Simulation summary

crystal	symmetry	system	method	remark	result	lab value
RbK2I3	P-3m1	neutral Rb-on-K antisite, 24-atom cell	PBEsol	-	calculated maximum bandgap in the neighbourhood of the Fermi energy 3.833 eV; calculated E_LUMO − E_HOMO 3.833 eV	-
monoclinic Ba2BiTaO6	-	Ru_{Bi} center, 1 of 4 replaced	BLYP	doubtful	calculated maximum bandgap in the neighbourhood of the Fermi energy 0.610 eV	Ba2BiTaO6 (R-3): band gap 3.2 eV (film, 40 nm, optical absorption)
wurtz-stannite CZSiS	-	Sb_{Si} center, 1 of 4 replaced	evGW0@r2SCAN	-	calculated maximum bandgap in the neighbourhood of the Fermi energy 1.045 eV; calculated E_LUMO − E_HOMO 0.663 eV	undoped Cu2ZnSiS4 (orthorhombic wurtz-stannite, Pmn21): optical gap 3.25 eV (optical band edge)
Al2SnWO8	Cm	-	LDA	-	calculated maximum bandgap in the neighbourhood of the Fermi energy 2.043 eV; calculated E_LUMO − E_HOMO 2.043 eV	-
silicon(IV) sulfide	P21/c	Ga_{Si} center, 1 of 12 replaced	LDA	doubtful: the moment doesn't fit the electron count, so bands are partly filled on this k-mesh	calculated maximum bandgap in the neighbourhood of the Fermi energy 2.684 eV; calculated E_LUMO − E_HOMO 0.000 eV	-
Ba2SeH2	P-3m1	neutral H interstitial, 30-atom cell	HSE06	-	calculated maximum bandgap in the neighbourhood of the Fermi energy 3.022 eV; calculated E_LUMO − E_HOMO 0.000 eV	-
Cs2AgF5	P4/mmm	Ba_{Cs} center, dopant: Ba, 12.5%	r2SCAN	doubtful: the cells may be in different spin or electronic states, so their differences needn't come from the stated change	calculated maximum bandgap in the neighbourhood of the Fermi energy 3.908 eV; calculated E_LUMO − E_HOMO 0.000 eV	-
Cd6HgS5Se2	R3m	neutral V_{Se} center (next to 1 Cd and 3 Hg), supercell size: 42 atoms	HSE06	-	calculated maximum bandgap in the neighbourhood of the Fermi energy 1.537 eV; calculated E_LUMO − E_HOMO 1.537 eV	-
LiCaAs	P4/nmm	neutral Ca_{Li} center, supercell size: 24 atoms	HSE06	-	calculated maximum bandgap in the neighbourhood of the Fermi energy 1.794 eV; calculated E_LUMO − E_HOMO 0.000 eV	-
CuAl2AsSe2	I-4m2	Br_{Se} center, 1 of 10 replaced	PBEsol	-	calculated maximum bandgap in the neighbourhood of the Fermi energy 0.656 eV; calculated E_LUMO − E_HOMO 0.000 eV	-
Ga2AlAs3	Cc	C_{As} center (site 3 of 3), 1 of 24 replaced	HSE06	-	calculated maximum bandgap in the neighbourhood of the Fermi energy 1.688 eV; calculated E_LUMO − E_HOMO 0.000 eV	-
In2GaAl3Sb6	Pmm2	-	DD-RSH-CAM	-	calculated maximum bandgap in the neighbourhood of the Fermi energy 1.096 eV; calculated E_LUMO − E_HOMO 1.096 eV	-
dirubidium rhodizonate	C2/m	neutral V_{C} center (site 2 of 2), supercell size: 28 atoms	DSH	doubtful	calculated maximum bandgap in the neighbourhood of the Fermi energy 2.627 eV	-
Li2PbSnS2Se2	C2	P substituting for S, 1 in 8	HSE06	-	calculated maximum bandgap in the neighbourhood of the Fermi energy 1.331 eV; calculated E_LUMO − E_HOMO 0.831 eV; net spin magnetisation per cell 1 μB; maximum local spin moment 0.443 μB	-
InGa4AlSb6	Pm	Sn_{Al} center, 1 of 4 replaced	HSE06	-	calculated maximum bandgap in the neighbourhood of the Fermi energy 0.543 eV; calculated E_LUMO − E_HOMO 0.000 eV	-
PNF2	Cmc21	Sn substituting for P, 1 in 8	HSE06+D3(BJ)	-	calculated maximum bandgap in the neighbourhood of the Fermi energy 3.668 eV; calculated E_LUMO − E_HOMO 1.591 eV; net spin magnetisation per cell 1 μB; maximum local spin moment 0.581 μB	-
HfSnO4	Pmmm	Cl_{O} center (next to 1 Hf and 2 Sn), dopant: Cl, 12.5%	HSE06	-	calculated maximum bandgap in the neighbourhood of the Fermi energy 1.567 eV; calculated E_LUMO − E_HOMO 0.000 eV	-
silver indium ditelluride	Pna21	Cd_{In} center, 1 of 8 replaced	r2SCAN+rVV10	-	calculated maximum bandgap in the neighbourhood of the Fermi energy 0.625 eV; calculated E_LUMO − E_HOMO 0.000 eV	undoped AgInTe2 (I-42d): band gap 1.03 eV
Hg2Zn5Se2Te5	P1	Al substituting for Hg (next to 4 Te), 1 in 4	HSE06	-	calculated maximum bandgap in the neighbourhood of the Fermi energy 1.154 eV; calculated E_LUMO − E_HOMO 0.000 eV	-
LiTlSSe	I212121	-	rSCAN	-	calculated maximum bandgap in the neighbourhood of the Fermi energy 1.340 eV; calculated E_LUMO − E_HOMO 1.340 eV	-
kyanite (Al2SiO5)	-	Hg_{Al} center (site 2 of 4), 1 of 8 replaced	B3PW91	-	calculated maximum bandgap in the neighbourhood of the Fermi energy 3.914 eV; calculated E_LUMO − E_HOMO 1.664 eV; net spin magnetisation per cell 1 μB; maximum local spin moment 0.307 μB	undoped Al2SiO5 (kyanite, P-1): band gap 9.4 eV (300 K, normal-incidence specular reflectance)
Ba2LaTaO6	R-3	Ac substituting for Ba, 1 in 8	HSE06	-	calculated maximum bandgap in the neighbourhood of the Fermi energy 5.094 eV; calculated E_LUMO − E_HOMO 0.000 eV	-
La2PbSnO6	R3	Cl_{O} center (3-fold site), 1 of 24 replaced	HSE06	-	calculated maximum bandgap in the neighbourhood of the Fermi energy 2.354 eV; calculated E_LUMO − E_HOMO 0.000 eV	-
Y6MoO12	R-3	Ti_{Y} center, 1 of 12 replaced	HSE06	-	calculated maximum bandgap in the neighbourhood of the Fermi energy 2.002 eV; calculated E_LUMO − E_HOMO 1.826 eV; net spin magnetisation per cell 1 μB	-